{"compound": "GeSi5N8", "space_group": "Pm", "system": "neutral Si vacancy (site 1 of 5), 28-atom cell", "method": "PBE", "remark": "doubtful: the moment doesn't fit the electron count, so bands are partly filled on this k-mesh", "calculated largest eigenvalue gap in the neighborhood of the Fermi level [eV]": 3.061, "calculated gap between the highest occupied and lowest unoccupied levels [eV]": 0.000}
{"compound": "Zn2SiO4", "space_group": "I-42d", "method": "HSE06@PBE", "calculated largest eigenvalue gap in the neighborhood of the Fermi level [eV]": 4.710, "calculated gap between the highest occupied and lowest unoccupied levels [eV]": 4.710, "expt.": "Zn2SiO4 (willemite, R-3): band gap = 5.4 eV"}
{"compound": "AlN", "space_group": "I4/mmm", "system": "neutral O interstitial (O(i)), (001)-oriented, in-plane biaxial strain of -2%, supercell size 32 atoms", "method": "LDA", "calculated largest eigenvalue gap in the neighborhood of the Fermi level [eV]": 4.253, "calculated gap between the highest occupied and lowest unoccupied levels [eV]": 4.253, "expt.": "undoped AlN (wurtzite, P63mc): band gap = 6.2 eV (300 K, direct)"}
{"compound": "GaAlS3", "space_group": "R-3", "system": "Si substitutional on Ga (SiGa), x_Si = 12.5%", "method": "r²SCAN", "remark": "doubtful: the moment doesn't fit the electron count, so bands are partly filled on this k-mesh", "calculated largest eigenvalue gap in the neighborhood of the Fermi level [eV]": 1.607, "calculated gap between the highest occupied and lowest unoccupied levels [eV]": 0.000}
{"compound": "LiCl", "space_group": "R-3m", "system": "neutral Cl vacancy (VCl), (111)-oriented, in-plane biaxial strain of +1%, supercell size 32 atoms", "method": "HSE06@PBE", "calculated largest eigenvalue gap in the neighborhood of the Fermi level [eV]": 4.684, "calculated gap between the highest occupied and lowest unoccupied levels [eV]": 1.557, "total spin magnetic moment of the cell [Bohr magnetons]": 1, "maximum site-projected spin moment [Bohr magnetons]": 0.014, "expt.": "undoped LiCl (Fm-3m): band gap = 9.4 eV"}
{"compound": "Mg3ZnS4", "space_group": "P-6m2", "system": "Li substitutional on Zn (LiZn), 1-in-4 replacement", "method": "PBEsol", "remark": "doubtful: the moment doesn't fit the electron count, so bands are partly filled on this k-mesh", "calculated largest eigenvalue gap in the neighborhood of the Fermi level [eV]": 1.881, "calculated gap between the highest occupied and lowest unoccupied levels [eV]": 0.000}
{"compound": "SnGeSi14", "space_group": "P-42m", "method": "PBE", "calculated largest eigenvalue gap in the neighborhood of the Fermi level [eV]": 0.315, "calculated gap between the highest occupied and lowest unoccupied levels [eV]": 0.315}
{"compound": "Sn2Si3Ge5", "space_group": "Cm", "system": "neutral Ge-on-Si antisite (GeSi) (site 1 of 2), simulation box of 30 atoms", "method": "HSE06", "calculated largest eigenvalue gap in the neighborhood of the Fermi level [eV]": 0.823, "calculated gap between the highest occupied and lowest unoccupied levels [eV]": 0.823}
{"compound": "InGaAlN3", "space_group": "P3m1", "method": "HSE06", "calculated largest eigenvalue gap in the neighborhood of the Fermi level [eV]": 1.988, "calculated gap between the highest occupied and lowest unoccupied levels [eV]": 1.988}
{"compound": "Ge3Si5", "space_group": "Cm", "system": "Al substitutional on Ge (AlGe) (site 3 of 3), x_Al = 8.33%", "method": "optB88-vdW", "calculated largest eigenvalue gap in the neighborhood of the Fermi level [eV]": 0.616, "calculated gap between the highest occupied and lowest unoccupied levels [eV]": 0.000}
{"compound": "BAs", "system": "neutral As-on-B antisite (AsB) in a sheet, simulation box of 32 atoms", "method": "PBEsol", "calculated largest eigenvalue gap in the neighborhood of the Fermi level [eV]": 1.109, "calculated gap between the highest occupied and lowest unoccupied levels [eV]": 1.109}
{"compound": "MgCd3Zn4O8", "space_group": "P3m1", "method": "HSE06@PBE", "calculated largest eigenvalue gap in the neighborhood of the Fermi level [eV]": 1.998, "calculated gap between the highest occupied and lowest unoccupied levels [eV]": 1.998}